DFT results

Within r2SCAN+U, AcCoO3 (R-3c) (no spin) is found to have a heat of formation of -2.5 eV per atom.
monoclinic AcSiO2N (P2_1) was studied in r²SCAN, where its heat of formation equals -2.8 eV per atom.
orthorhombic Be2(SO4)F2 (Fdd2) was studied in r²SCAN, where its heat of formation equals -2.5 eV per atom.
tetragonal LaRuP (P4/nmm) was studied in r²SCAN, where its heat of formation equals -1.1 eV per atom.
monoclinic Mg2TaN3 (C2/m) was studied in r²SCAN, where its heat of formation equals -1.3 eV per atom.
rhombohedral Y3Fe2Co7 (R-3m) was studied in r²SCAN, where its heat of formation equals -0.1 eV per atom.
Within r2SCAN+D4, tetragonal gallium(III) iodide (GaI3) (I-42m) is found to have a heat of formation of -0.5 eV per atom. When GaI3 (P21/c) is measured, the formation enthalpy is -239 kJ/mol (at 298 K).
Within r²SCAN, orthorhombic lanthanum lutetium oxide (LaLuO3) (Pnma) (no spin) is found to have a heat of formation of -3.8 eV per atom.
Within r²SCAN, monoclinic BaSiB2O6 (P2_1/c) is found to have a heat of formation of -2.9 eV per atom.
Within r2SCANh, tetragonal ordered In0.5Al0.5P (I-42d) is found to have a heat of formation of -0.6 eV per atom.
Within GGA-PBE, hexagonal LiCaSn (P-6m2) is found to have a heat of formation of -0.6 eV per atom.
Within r²SCAN, rhombohedral RbNa2ScF6 (R3c) is found to have a heat of formation of -3.5 eV per atom.
monoclinic LuAc2ScO6 (P2_1/m) was studied in HSE, where its heat of formation equals -3.6 eV per atom.
monoclinic Cs7V2I5Br6 (C2/m) was studied in r2SCAN+U, where its heat of formation equals -1.7 eV per atom.
Within HSEsol, KPbBr3 (Cmcm) is found to have a heat of formation of -1.3 eV per atom.
Within r2SCAN+U, rhombohedral manganese orthoarsenate (Mn3(AsO4)2) (R-3m) is found to have a heat of formation of -1.8 eV per atom. Experimentally, Mn3(AsO4)2 (phase not stated) has a formation enthalpy of -2366.3 kJ/mol, or -1.8865 eV/atom (single crystal, 298.15 K).